Simulation summary

Tersoff (force field) gives orthorhombic SiC<sub>3</sub> in No. 44 (+1% uniaxial strain parallel to [100]) (remark: doubtful: it relaxed to a cell whose proportions differ from the given one's by over 8%) an average volume per atom of 8.4 A^3/atom.
GGA-PBE gives tetragonal BaMnSbBi in No. 139 an average volume per atom of 31.7 A^3/atom.
GGA-PBEsol gives rhombohedral ordered Mg<sub>0.5</sub>Zn<sub>0.5</sub>O in No. 160 (+1.6% (0001) biaxial strain) an average volume per atom of 12.1 A^3/atom.
r²SCAN gives inverse spinel cadmium orthostannate in No. 74 an average volume per atom of 14.1 A^3/atom. In experiments on Cd2SnO4 (Pbam), the volume is 12.51 Å³/atom (diffraction).
GGA-PBEsol predicts that Ba2TiNbSe6 in P-3m1 has an average volume per atom of 25.0 A^3/atom.
GGA-PBEsol predicts that trigonal Cd<sub>6</sub>S<sub>5</sub>Se in No. 156 has an average volume per atom of 25.4 A^3/atom.
MACE-MPA-0 (machine-learned potential) gives Sr2CrMoO8 in I-4m2 an average volume per atom of 16.9 A^3/atom.
r2SCAN+D3(BJ)-ATM+SOC gives monoclinic ordered Sb<sub>2</sub>Se<sub>1.5</sub>Te<sub>1.5</sub> in No. 12 an average volume per atom of 30.5 A^3/atom.
r²SCAN predicts that wurtzite CdO in P63mc has an average volume per atom of 16.5 A^3/atom. When CdO (Fm-3m) is measured, the volume is 12.94 Å³/atom (diffraction).
CHGNet 0.3.0 (machine-learned potential) predicts that TiSO5 in Pnma has an average volume per atom of 14.1 A^3/atom. In experiments on it, the volume is 12.95 Å³/atom (298 K, diffraction).
GGA-PBE predicts that orthorhombic tantalum(V) oxide in No. 59 (-1% (001) biaxial strain) has an average volume per atom of 14.0 A^3/atom. Measurements on unstrained Ta2O5 (Pmmm) find a volume of 12.73 Å³/atom (diffraction).
revPBE+D3(BJ) predicts that hexagonal lithium phosphide (+3% (0001) biaxial strain) has an average volume per atom of 13.8 A^3/atom. Experimentally, unstrained Li3P (P63/mmc) has a volume of 14.63 Å³/atom (167 K, diffraction).